DFT results

r2SCAN+rVV10 predicts that the (010) facet of SnGeO$_4$ (No. 65) has an ionization potential of 7.62 eV.

r2SCAN gives the (100) facet of ScNb$_3$O$_9$ (No. 11) an ionization potential of 8.24 eV.

r2SCAN gives the (11$\bar{2}$0) facet of Cd$_5$Te$_4$Se (No. 156) an ionization potential of 5.63 eV.

r2SCAN+rVV10 gives the (010) facet of Mg$_2$HgTe$_3$ (No. 9) an ionization potential of 5.86 eV.

r2SCAN predicts that the (100) facet of Sr$_2$P$_2$S$_6$ (No. 14) has an ionization potential of 6.12 eV.

r2SCAN predicts that the (001) surface of Ba2OTe (P4/nmm) has an ionization potential of 4.09 eV.

r2SCAN predicts that the (11-20) surface of Sr4PdO6 (R-3c) has an ionization potential of 3.58 eV.

r2SCAN gives the (110) facet of TiSi$_2$O$_6$ (No. 15) an ionization potential of 7.76 eV.

r2SCAN+rVV10 gives the (10$\bar{1}$4) facet of KHoTe$_2$ (No. 166) (remark: 4f levels left out) an ionization potential of 4.77 eV.

r2SCAN+rVV10 predicts that the (100) facet of Sr$_2$Hf$_3$O$_8$ (No. 12) has an ionization potential of 3.66 eV.

r2SCAN+rVV10 gives the (0001) facet of MoS$_2$ (No. 194) an ionization potential of 5.70 eV. Experimentally, MoS2 (2H monolayer, P63/mmc) has an ionisation energy of 6.02 eV (monolayer, UPS).

r2SCAN+rVV10 gives the (010) facet of Sn$_2$P$_2$Se$_6$ (No. 7) an ionization potential of 5.73 eV.